| Compound | Symmetry | Case | Functional | Remark | Result | experiment |
|---|---|---|---|---|---|---|
| orthorhombic Cl$_4$CsK$_3$ | Cmmm, No. 65 | - | PET-OMAD-S (machine-learned potential) | - | bulk modulus B$_0$ 16 GPa | - |
| rhombohedral MgSe | R3m, No. 160 | uniaxial strain ε = +1% along [1$\bar{1}$00] | DFT (r2SCAN) | - | lowest ω$_{opt}$(Γ) (< 0 if imaginary) 52.58 1/cm; ε$_∞$ (isotropic average) 4.238; direction-averaged n(0) 2.059 | unstrained MgSe (rock salt, Fm-3m): refractive index 2.44 (at 589 nm); unstrained MgSe (rock-salt, Fm-3m): electronic permittivity 5.95 |
| monoclinic H$_2$Na$_2$S | C2/c, No. 15 | - | DFT (r2SCAN) | - | lowest ω$_{opt}$(Γ) (< 0 if imaginary) 88.04 1/cm; ε$_∞$ (isotropic average) 3.335; direction-averaged n(0) 1.826 | - |
| CaIn2SnO6 | R3 | - | DFT (r2SCAN) | - | unit-cell edge length a 5.531 Å; length of lattice vector c 14.74 Å; ρ$_{calc}$ 6.180 g/cc; average nearest-neighbour interatomic distance 2.111 Å | - |
| LaMo2Ge2C | P4/mmm | - | hybrid DFT (HSE06) | - | calculated E$_g$ 0.00 eV | - |
| rhombohedral AuClCsK | R3m, No. 160 | - | DFT (r2SCAN) | - | volume per atom 39.3 Å^3/atom | - |
| ZrNbAl4 | F-43m | - | DFT (r2SCAN) | - | lowest ω$_{opt}$(Γ) (< 0 if imaginary) 157.8 1/cm | - |
| trigonal Br$_6$CdCsSc | P312, No. 149 | - | DFT (LDA) | - | bulk modulus B$_0$ 18 GPa | - |
| rhombohedral O$_{12}$WY$_6$ | R$\bar{3}$, No. 148 | - | DFT (r2SCAN) | - | lowest ω$_{opt}$(Γ) (< 0 if imaginary) 113.1 1/cm; ε$_∞$ (isotropic average) 4.208; direction-averaged n(0) 2.051; optical anisotropy Δn (n$_e$ − n$_o$) -0.052 | - |
| rhombohedral Ag$_2$Pd$_3$Sn$_2$ | R3m, No. 160 | - | DFT (r2SCAN) | - | enthalpy of formation -0.33 eV per atom | - |
| tiemannite (HgSe) | - | (111)-plane biaxial strain: -3%, cell clamped out of plane | SCAN | - | E$_{strain}$ 20.28 meV atom⁻¹; average in-plane stress (tensile positive) -3.940 GPa | - |
| tetrarooseveltite (AsBiO$_4$) | - | - | WC | - | volume per atom 12.9 Å^3/atom | volume 12.58 Å³/atom (diffraction) |
| half-Heusler MgPtSn | - | - | PET-MAD-S 1.6 (machine-learned potential) | - | volume per atom 21.0 Å^3/atom | - |
| tetragonal Au$_2$CuIn$_2$Pd | P$\bar{4}$m2, No. 115 | - | PBEsol+SOC | doubtful: it includes the strain energy of another functional's geometry | enthalpy of formation -0.09 eV per atom | - |
| Au2Al2SSe3 | C2 | - | DFT (r2SCAN) | - | ρ$_{calc}$ 6.294 g/cc; average nearest-neighbour interatomic distance 2.375 Å; unit-cell edge length a 11.94 Å; unit-cell parameter b 6.036 Å; length of lattice vector c 6.052 Å; conventional-cell β 119.9 deg | - |
| PbGe2Si2 | R3m | - | HISS | - | volume per atom 24.3 Å^3/atom | - |
| ScHfCuZn | P4mm | - | DFT (r2SCAN) | - | ρλ figure of merit for c-axis transport 11.11 10⁻¹⁶ Ω m² | - |
| MgZn4SSe4 | I-4m2 | - | optB88-vdW | - | volume per atom 23.3 Å^3/atom | - |
| rhombohedral Cl$_6$Li$_2$PbSn | R3, No. 146 | - | DFT (PBEsol) | - | volume per atom 23.9 Å^3/atom | - |
| AlLiSiSe4 | I-4 | - | PET-OMat-S (machine-learned potential) | without LO-TO splitting | maximum zone-center phonon frequency (no LO-TO splitting) 401 1/cm | - |
| rhombohedral AlCdY$_4$Zn$_2$ | R$\bar{3}$m, No. 166 | - | hybrid DFT (HSE06) | - | density of states within about 0.2 eV of the Fermi energy 0.577 states/eV per atom | - |
| Ca3SbBr2Cl | P4/mmm | - | DFT (PBEsol) | - | volume per atom 30.6 Å^3/atom | - |
| rhombohedral AlIn$_4$N$_2$Sb$_3$ | R3m, No. 160 | - | SevenNet-l3i5 (machine-learned potential) | without LO-TO splitting | maximum zone-center phonon frequency (no LO-TO splitting) 632 1/cm | - |
| trigonal C$_4$NbSiTi$_2$ | P3m1, No. 156 | - | TM | doubtful: it includes the strain energy of another functional's geometry | enthalpy of formation -0.08 eV per atom | - |
| AgNi2AlO4 | I-42m | +2.4% biaxial strain in the (110) plane | DFT (PBEsol) | - | lowest ω$_{opt}$(Γ) (< 0 if imaginary) 55.47 1/cm | - |
| trigonal Br$_6$InNiV | P312, No. 149 | - | DFT (PBEsol) | not the ground state | second-order elastic constant C$_{13}$ 10.16 GPa; second-order elastic constant C$_{33}$ 13.83 GPa; second-order elastic constant C$_{44}$ 11.49 GPa; largest atomic spin magnetic moment 2.011 μB; isotropic Poisson ratio (VRH) 0.236; longitudinal sound velocity v$_l$ (polycrystalline) 2.603 km/s | - |
| rhombohedral Co$_3$RuZr$_2$ | R$\bar{3}$m, No. 166 | - | HISS | - | bulk modulus B$_0$ 206 GPa | - |
| Sr2RuInO6 | Fm-3m | - | DFT (r2SCAN) | not the ground state | enthalpy of formation -2.19 eV per atom | - |
| Te | P3121 | +1.5% shear strain between [0001] and [1-100] | HSE03 | - | calculated lowest direct band-gap energy E$_{dir}$ 0.762 eV; E$_{strain}$ 0.652 meV atom⁻¹; τ 0.426 GPa | unstrained Te (P3121): band gap 0.34 eV (300 K) |
| monoclinic Ga$_3$InSe$_2$Y$_4$ | Pm, No. 6 | - | MS1 | - | density of states within about 0.4 eV of the Fermi energy 0.232 states/eV per atom | - |
| rhombohedral AsIn$_5$N$_2$P$_2$ | R3m, No. 160 | (0001) in-plane biaxial strain of +0.8% | rev-vdW-DF2 | - | density of states within about 0.2 eV of the Fermi energy 0.089 states/eV per atom | - |
| cubic IrSnTa | F$\bar{4}$3m, No. 216 | - | AM05 | - | directionally averaged hole effective mass (harmonic mean) 0.704 m_0 | - |